Computed values

With PET-OMat-S (machine-learned potential), we obtain for W3Ta5 [Cmm2, no. 35] (remark: without LO-TO splitting) a highest-frequency Γ mode without LO–TO splitting of 186 cm^-1.
Calculations on SrSn2As2 [R-3m, no. 166] (+1.6% isotropic strain within the (0001) plane) with r²SCAN yield a theoretical band gap E_g of 0.00 eV.
Calculations on TlMnFeF6 [C2/c, no. 15] with PBE+U yield a lattice parameter a of 10.67 angstrom, a length of lattice vector b of 10.76 angstrom, a lattice parameter c of 7.514 angstrom and a conventional unit-cell parameter β of 134.6 deg.
With PBE+U, we obtain for Ca3TbMn4O12 [Pm] an E_f of -2.66 eV atom⁻¹.
With PBEsol, we obtain for potassium arsenite [Pbcm, no. 57] a static relative permittivity of 7.3.
With HSE03, we obtain for hafnium germanate [Cmmm, no. 65] a theoretical band gap E_g of 3.14 eV.
With EAM (force field), we obtain for TiTa6 [R-3, no. 148] a volume per atom of 18.0 Å3/atom.
With LDA, we obtain for ZnTe [F-43m] (-1% biaxial strain in the (111) plane) a volume per atom of 26.3 Å3/atom. In the lab, unstrained ZnTe (F-43m) shows a volume of 28.08 Å³/atom (diffraction).